How well do first-principles methods describe Gd2CoAl4Si2 (I4/mmm)?

Lattice constant a: calculated: PBEsol 4.069 Å | lab: 4.11 Å (295 K, powder X-ray diffraction)
Lattice constant c: calculated: PBEsol 19.32 Å | lab: 19.415 Å (295 K, powder X-ray diffraction)